Computed values

rev-vdW-DF2 gives TeSe4 (Cc) an energy of formation of 0.13 eV per atom.
HSE predicts that Mg2Ge2As3P (C2) has an energy of formation of -0.35 eV per atom.
r2SCAN+rVV10 gives Pb2P2Se6 (P2_1/c) an energy of formation of -0.41 eV per atom.
HSE06+D3 gives BiAlCdTe (R3m) an energy of formation of -0.20 eV per atom.
HSE predicts that LiBa4CuO10C2 (I-42m) has an energy of formation of -2.17 eV per atom.
r²SCAN gives GaCuY2Ge2 (P-6m2) an energy of formation of -0.72 eV per atom.
r²SCAN gives Ga2Si3O8 (P-1) (without spin polarization) an energy of formation of -2.54 eV per atom.
r2SCAN+U predicts that spinel Cu2GeO4 has an energy of formation of -1.27 eV per atom.
HSE predicts that AcN (Fm-3m) has an energy of formation of -1.10 eV per atom.
r²SCAN gives SnPd5Te2 (I4/mmm) an energy of formation of -0.45 eV per atom.
HSE predicts that Al4CdSb4S (Cm) has an energy of formation of -0.40 eV per atom.
HSE predicts that CuCNTe (R3m) has an energy of formation of 0.30 eV per atom.
r2SCAN+rVV10 predicts that SrCu4As2 (R-3m) has an energy of formation of -0.41 eV per atom.
r²SCAN predicts that Sc4SbS3 (P63/mmc) has an energy of formation of -1.84 eV per atom.
r²SCAN gives Ni3CoSi8 (Pm-3m) an energy of formation of -0.41 eV per atom.
r²SCAN gives Os4Sc3Pa (P4/mmm) an energy of formation of -0.50 eV per atom.
r²SCAN gives B2 RuZr (Pm-3m) an energy of formation of -0.72 eV per atom. Measurements on it find a formation enthalpy of -137 kJ/mol (calorimetry).
HSE gives TeS2 (R-3m) an energy of formation of 0.19 eV per atom.
optB88-vdW predicts that VAgOF4 (P2_1/c) has an energy of formation of -2.41 eV per atom.
r2SCAN+U gives orthorhombic Mo3Cr2O12 an energy of formation of -2.06 eV per atom.
r²SCAN predicts that Al2Ca3Ge2 (Immm) has an energy of formation of -0.61 eV per atom.
r²SCAN gives Nb4Zr (C2/m) an energy of formation of 0.06 eV per atom.
r2SCAN+rVV10 gives Ti2Ge (P6_3/mmc) an energy of formation of -0.63 eV per atom.
r²SCAN gives Zr5Si2Bi (I4/mcm) an energy of formation of -0.78 eV per atom.